DFT results

- Mo2NbTaC2 (P3m1), P3m1 ordering, 40% unlike pairs: DFT (LDA) a-axis lattice constant 3.067 Å, lattice parameter c 9.423 Å, ρ_calc 10.60 g/cm3, average nearest-neighbor distance 2.120 Å
- 2H-silicon carbide (P63mc), (10-10) biaxial strain, ε = -1.2%: AM05 atomic volume 10.3 Å^3/atom [measured: unstrained SiC (P63mc): volume 10.34 Å³/atom (diffraction)]
- Sn3CuO4 (P4mm), (100) biaxial strain, ε = +4.5%: rev-vdW-DF2 lattice parameter c 9.472 Å, ρ_calc 5.664 g/cm3, average nearest-neighbor distance 2.125 Å, minimum first-shell distance around Cu 1.906 Å, maximum distance from Cu to its first-shell neighbors 2.029 Å, strain component in the direction normal to (100) -3.072 %
- GeSi3O8 (C2), -2.4% uniaxial strain along [010]: AM05 atomic volume 13.4 Å^3/atom
- inverse spinel magnesium gallate (Imma): DFT (r2SCAN) incompressibility 197 GPa [measured: MgGa2O4 (spinel, Fd-3m): bulk modulus 192 GPa (single crystal, 298 K, calculated from measured stiffnesses)]
- SnBaGe3O9 (P-6c2), (10-10) biaxial strain, ε = +3.6%: MACE-MPA-0 (machine-learned potential) E_strained − E_unstrained 20.10 meV/atom, average in-plane stress (tensile positive) 5.508 GPa
- MoB2 (molybdenum diboride) (P63/mmc): DFT-PBE E_form -0.45 eV atom⁻¹ [measured: MoB2 (hexagonal, P6/mmm): formation enthalpy -96.2 kJ/mol (298 K)]
- orthorhombic tridymite (silicon dioxide) (C2221), (100) biaxial strain, ε = -0.8%: DFT-PBEsol E_strained − E_unstrained 0.891 meV/atom, average in-plane stress (tensile positive) -0.626 GPa
- AlGaSb2 (C2/m): DFT-PBE density of electronic states g(E) within roughly 0.2 eV on either side of the Fermi level 0.346 states/eV per atom, avg. Fermi velocity vF 9.662 10⁵ m/s, Hill shear modulus 28.32 GPa, Young's modulus (Voigt–Reuss–Hill average) 71.73 GPa, νH 0.266, polycrystalline longitudinal elastic wave velocity vl 3.877 km s⁻¹
- Fe2As (diiron arsenide) (P4/nmm), ferromagnetic order: DFT-PBEsol calculated VBM–CBM gap 0.00 eV [measured: Fe2As (P4/nmm): band gap 0 eV (metallic, no gap)]
- MoTiN2 (P-3m1), in the WMoN2 lattice: DFT (r2SCAN) density of electronic states g(E) within roughly 0.2 eV on either side of the Fermi level 0.254 states/eV per atom, avg. Fermi velocity vF 3.836 10⁵ m/s
- AlIn2P2Sb (Imm2): GW (G₀W₀@PBEsol) calculated Eg^dir 0.873 eV
- ZrSeTe (R3m): PBE+D3(BJ) ρ_calc 6.150 g/cm3, average nearest-neighbor distance 2.762 Å, a-axis lattice constant 3.751 Å, mean Zr-site bond distance (CN = 6) 2.801 Å
- Li8PbGeO8 (Amm2): DFT-PBE (remark: doubtful) hole effective mass mh* harmonically averaged over directions 1.375 m_0
- Ta2Si (ditantalum silicide) (I4/mcm), (100) biaxial strain, ε = +3%: PET-OMat-S (machine-learned potential) atomic volume 16.7 Å^3/atom
- wurtzite indium(III) antimonide: DFT-PBE (remark: doubtful) c44 15.02 GPa, νH 0.293, Vickers hardness HV from an empirical formula 2.628 GPa, polycrystalline longitudinal elastic wave velocity vl 3.345 km s⁻¹, transverse sound velocity vt of the polycrystalline aggregate 1.808 km s⁻¹, Debye temperature from elastic constants 180.5 K [measured: InSb (F-43m): longitudinal speed of sound 3.7 km/s, transverse speed of sound 1.91 km/s (293 K), Debye temperature 202 K; InSb (sphalerite, F-43m): Poisson's ratio 0.27; InSb (zincblende, F-43m): hardness 230 kgf/mm²]